DFT results

## ZnAgCuSiSTe3 (space group No. 1)
PET-MAD-S 1.6 (machine-learned potential) results
volume: 25.7 Å³/atom

## orthorhombic PtSi (space group Pnma), +1% uniaxial strain along [001]
r²SCAN results
volume: 15.1 Å³/atom
experimental value: unstrained PtSi (Pnma): volume 14.95 Å³/atom (diffraction)

## ordered In0.6Ga0.2Al0.2Sb (space group No. 160)
PBEsol results
volume: 32.3 Å³/atom

## Li3Fr2Br5 (space group No. 12)
PBEsol results
volume: 31.1 Å³/atom

## In2Ba2O5 (space group No. 123)
MACE-MPA-0 (machine-learned potential) results
volume: 17.3 Å³/atom
experimental value: In2Ba2O5 (Ima2): volume 16.97 Å³/atom (diffraction)

## PbCdTe2 (space group No. 160)
r2SCAN+rVV10 results
volume: 39.8 Å³/atom

## AgAu6 (space group No. 123)
LDA results
volume: 18.0 Å³/atom

## SiS2F5 (space group No. 12)
HSE06+D3(BJ) results
volume: 14.3 Å³/atom

## In4NSb2As (space group No. 8)
PBEsol results
volume: 27.2 Å³/atom

## IrLiTe2 (space group No. 164)
HSE06 results
volume: 21.7 Å³/atom

## ordered Mg0.5Zn0.5S (space group No. 33)
revPBE0 results
volume: 21.7 Å³/atom

## Ti2PbCaO6 (space group No. 38)
WC results
remark: doubtful: it relaxed to a cell whose proportions differ from the given one's by over 8%
volume: 12.1 Å³/atom